Simulation summary

W3Si4 [I4/mmm], (100) surface, 4.8 Å film by r²SCAN -> γ<sub>surf</sub> 2.95 J m⁻²
yttrium manganese aluminum germanide Y<sub>3</sub>MnAl<sub>3</sub>Ge<sub>2</sub> [P-62m], (10-10) surface, 11.9 Å thick film by r²SCAN (remark: not the ground state) -> D(E) averaged from about 0.2 eV below to about 0.2 eV above E<sub>F</sub> 0.401 states/eV per atom, spin polarization near E<sub>F</sub> -50.57 %, largest single-site spin moment (m<sub>max</sub>) 3.258 μB
Ge<sub>2</sub>SSe [Pmn2<sub>1</sub>], chlorine-for-sulfur substitution (ClS), 12.5% Cl substitution by rev-vdW-DF2 (remark: doubtful: it relaxed to a cell whose proportions differ from the given one's by over 8%) -> calculated maximum gap around the Fermi energy 0.436 eV, calculated HOMO-LUMO energy gap ΔE<sub>HL</sub> 0.000 eV [experiment: undoped Ge2SSe (alloy, Pnma): band gap 1.28 eV (optical absorption)]
Sc-Pd-Cu compound ScPdCu [Cmcm] by r²SCAN -> a-axis lattice constant 4.264 Å, unit-cell parameter b 8.961 Å, c 5.114 Å, crystallographic density D<sub>x</sub> 7.305 g/cm^3, mean nearest-neighbour (NN) spacing 2.643 Å, shortest nearest-neighbor distance 2.557 Å
hafnium gallium carbide Hf<sub>3</sub>GaC<sub>2</sub> [P6<sub>3</sub>/mmc], neutral gallium on the hafnium site (GaHf) (6-fold site), 36 atoms per supercell by r²SCAN -> average outward relaxation of the first-neighbor shell around the defect 0.009 Å, maximum change in position of a host atom 0.044 Å
BiCu<sub>4</sub>Ag<sub>2</sub>AsSe<sub>8</sub> [Amm2] by PBEsol -> mean atomic volume 23.3 Å³/atom
Mg-Ga compound Mg<sub>2</sub>Ga [P6<sub>3</sub>/mmc], (0001) surface, 7.2 Å thick film by vdW-DF2 -> γ<sub>surf</sub> 0.46 J m⁻²
Nb-W-Co-Al compound Nb<sub>2</sub>WCo<sub>8</sub>Al [R3m], molybdenum-for-tungsten substitution (MoW), 1 in every 4 substituted by PBEsol -> D(E) averaged from about 0.4 eV below to about 0.4 eV above E<sub>F</sub> 1.403 states/eV per atom, spin polarization near E<sub>F</sub> -4.15 %, largest single-site spin moment (m<sub>max</sub>) 0.164 μB
rubidium arsenide Rb<sub>3</sub>As<sub>2</sub> [C2/c], neutral lithium at an interstitial site (Li<sub>i</sub>), 30 atoms per supercell by r²SCAN -> D(E) averaged from about 0.4 eV below to about 0.4 eV above E<sub>F</sub> 0.760 states/eV per atom
Ti4TaN4 [I4/m], (100) surface, 10.0 Å film by r²SCAN -> D(E) averaged from about 0.2 eV below to about 0.2 eV above E<sub>F</sub> 0.492 states/eV per atom
titanium copper silicide Ti<sub>4</sub>CuSi<sub>4</sub> [C2/m], neutral titanium interstitial (Ti<sub>i</sub>), 27-site supercell, all Δμ = 0 relative to the elemental phases by r²SCAN -> E<sub>f</sub> 2.87 eV
zinc aluminum gallium selenide Zn<sub>2</sub>Al<sub>3</sub>GaSe<sub>8</sub> [R-3m] by HSE06 -> direction-averaged hole mass m<sub>h</sub> (harmonic mean) 0.514 m_e, alloy formation enthalpy from the Fd-3m parent compounds ZnGa<sub>2</sub>Se<sub>4</sub> and ZnAl<sub>2</sub>Se<sub>4</sub> 0.864 meV atom⁻¹
Sr<sub>4</sub>GeS<sub>5</sub> [I4] by r²SCAN (remark: doubtful: the cell's symmetry or starting geometry may have kept it from a lower structure) -> calculated maximum gap around the Fermi energy 2.804 eV, calculated HOMO-LUMO energy gap ΔE<sub>HL</sub> 2.804 eV
ilmenite-type ZnGeO3 [R-3], Te substituting for Ge, 1 in 8 by HSE06 -> calculated maximum gap around the Fermi energy 2.481 eV, calculated HOMO-LUMO energy gap ΔE<sub>HL</sub> 2.481 eV
Ta-Mo compound Ta<sub>3</sub>Mo, (100) film, slab thickness ca. 9 Å, Miller indices {110} in the underlying cubic lattice, W substitution at the outermost Mo positions by HISS -> E<sub>vac</sub> − E<sub>F</sub> 5.06 eV
sodium nickel oxide (NaNiO<sub>2</sub>) [P2<sub>1</sub>/c] by PBEsol+DMFT -> largest local d moment surviving at long times in the paramagnet 0.994 μB, largest instantaneous d-shell magnetic moment 1.356 μB
Co4Cu [I4/m], (100) surface, 8.2 Å film by PBEsol -> calculated energy band gap 0.00 eV
manganese cobalt silicide Mn<sub>3</sub>CoSi [P2<sub>1</sub>3] by PBEsol -> D(E) averaged from about 0.4 eV below to about 0.4 eV above E<sub>F</sub> 1.169 states/eV per atom, spin polarization near E<sub>F</sub> 11.03 %, VRH shear modulus G 125.2 GPa, Young's modulus (Voigt–Reuss–Hill average) 322.5 GPa, c<sub>11</sub> 413.9 GPa, c<sub>12</sub> 173.7 GPa
Y-Au-Hg compound Y<sub>2</sub>Au<sub>2</sub>Hg<sub>3</sub> [C2/m] by LDA -> D(E) averaged from about 0.4 eV below to about 0.4 eV above E<sub>F</sub> 0.548 states/eV per atom
potassium rhodium telluride KRhTe<sub>2</sub> [P-3m1], (10-10) surface, 14.1 Å thick film by TM (remark: doubtful: it includes the strain energy of another functional's geometry) -> γ<sub>surf</sub> 0.53 J m⁻²
Cu-In compound Cu<sub>17</sub>In<sub>2</sub> [R-3m] by BEEF-vdW -> D(E) averaged from about 0.4 eV below to about 0.4 eV above E<sub>F</sub> 0.333 states/eV per atom
Cs-Rb-Ag-Bi compound Cs<sub>3</sub>RbAg<sub>2</sub>Bi<sub>2</sub> [Pm], neutral vacancy on the silver sublattice (VAg), 32 atoms per supercell by r²SCAN -> calculated maximum gap around the Fermi energy 0.798 eV, calculated HOMO-LUMO energy gap ΔE<sub>HL</sub> 0.000 eV
Sb2Ga2STeSe4 [Cm] by rev-vdW-DF2 -> formation energy -0.32 eV/atom
Ba6Mg2In [Fmmm], (100) surface, 9.1 Å film by SG4 -> D(E) averaged from about 0.2 eV below to about 0.2 eV above E<sub>F</sub> 1.118 states/eV per atom